Computed values

| compound | symmetry | system | functional | remark | result | measured |
|---|---|---|---|---|---|---|
| K2NiF4-type Ca2SiO4 | I4/mmm | +1.5% shear strain between [001] and [100] | r2SCAN meta-GGA | - | ΔE vs. the undeformed cell 0.827 meV atom⁻¹; shearing stress (τ) 1.670 GPa | - |
| C40 TiSi2 | P6222 | - | rVV10 | - | volume 14.3 A^3/atom | TiSi2 (Fddd): volume = 14.14 Å³/atom (diffraction) |
| AuInSn | P42/mmc | - | r2SCAN meta-GGA | - | electronic density of states near the Fermi level (within about 0.2 eV) 0.319 states/eV per atom; Drude ħω_p (rms average over x, y and z) 6.543 eV; bare in-plane plasma frequency ωp,ab 6.646 eV; ωp ∥ c 6.332 eV; direction-averaged ρλ 13.19 10⁻¹⁶ Ω m²; basal-plane ρλ 12.82 10⁻¹⁶ Ω m² | - |
| Rb₂NiBr₅ | I4mm | - | DFT (PBEsol) | - | formation energy -1.18 eV per atom | - |
| MgSeO4 | Pmn21 | - | HSE06 hybrid DFT | - | computed Eg 5.33 eV | - |
| Ruddlesden-Popper Sr₂TiO₄ | I4/mmm | ε_biax = +1.5% in the (110) plane, all other strains zero | DSH | - | computed minimum direct band gap 4.876 eV | - |
| Ca₃AlGa₂Si₂NbO₁₄ | C2 | - | r2SCAN+D3(BJ)-ATM | - | orientationally averaged electronic relative permittivity εr,∞ 3.289; long-wavelength index of refraction (isotropic average) 1.813 | - |
| MoPt | Pmma | -1% uniaxial strain along [001] | PET-MAD-S 1.6 (machine-learned potential) | - | ΔE vs. the undeformed cell 1.910 meV atom⁻¹; uniaxial stress (+ tensile, − compressive) -4.074 GPa | - |
| Co₂RuSi₂ | I4/mmm | - | mBEEF | - | formation energy -0.07 eV per atom | - |
| LiSr₂AgO₄ | P4/mmm | +1.5% uniaxial strain parallel to [001] | MACE-MPA-0+D3(BJ) (machine-learned potential) | - | lowest ω_opt(Γ) (< 0 if imaginary) 89.66 cm⁻¹ | - |
| MnCr₂Se₄ | P1̄ | -3% (001) biaxial strain | HSE06 hybrid DFT | - | magnetic moment per atom 0.00 μB per atom | - |
| CaPtAs2O8 | C2/m | +2% biaxial strain in the (001) plane | r2SCAN meta-GGA | without LO-TO splitting | highest phonon wavenumber at q = 0 (without LO–TO splitting) 942 cm⁻¹ | - |